[DFT-LDA] MoSi2-type OsAl2: calculated direct band gap = 1.192 eV
[r2SCAN meta-GGA] rhombohedral MgPb2Sn2S5 (No. 160), (11-20)-oriented surface, slab thickness = 6.0 Å: calculated direct band gap = 0.790 eV
[r2SCAN meta-GGA] monoclinic Sc5Ga2N7 (No. 12), (001)-oriented surface, slab thickness = 13.7 Å: calculated direct band gap = 1.465 eV
[PBEsol+D3(BJ)] orthorhombic K2NaI3 (No. 71), (100)-oriented surface, slab thickness = 7.2 Å: calculated direct band gap = 2.940 eV
[HSE12s] tetragonal Ag2AlBO4 (No. 82), (100)-oriented surface, slab thickness = 9.6 Å: calculated direct band gap = 2.932 eV
[HSE06 hybrid DFT] rhombohedral CuGePS (No. 160), (11-20)-oriented surface, slab thickness = 9.3 Å: calculated direct band gap = 1.195 eV
[r2SCAN+rVV10+SOC] monoclinic Zr2TiS3Se3 (No. 8): calculated direct band gap = 0.452 eV
[TASK] monoclinic Sn2Pt2SSe7 (No. 8): calculated direct band gap = 1.097 eV
[HISS] monoclinic Ca2SiO4 (No. 15), (001)-oriented surface, slab thickness = 11.9 Å: calculated direct band gap = 6.383 eV
[HISS+SOC] hexagonal Ta3TeI7 (No. 186), 2D sheet, 1-layer: calculated direct band gap = 1.557 eV, orientationally averaged effective hole mass (harmonic average) = 1.230 m_e
[HSE06 hybrid DFT] orthorhombic RbNbS3 (No. 36): calculated direct band gap = 0.172 eV
[HSE06+D3] γ′-GaSe, 2D sheet, 2 ML: calculated direct band gap = 2.400 eV; vs experiment: bulk GaSe (2H epsilon layered hexagonal, P-6m2): smallest direct gap 2.02 eV (300 K, optical absorption)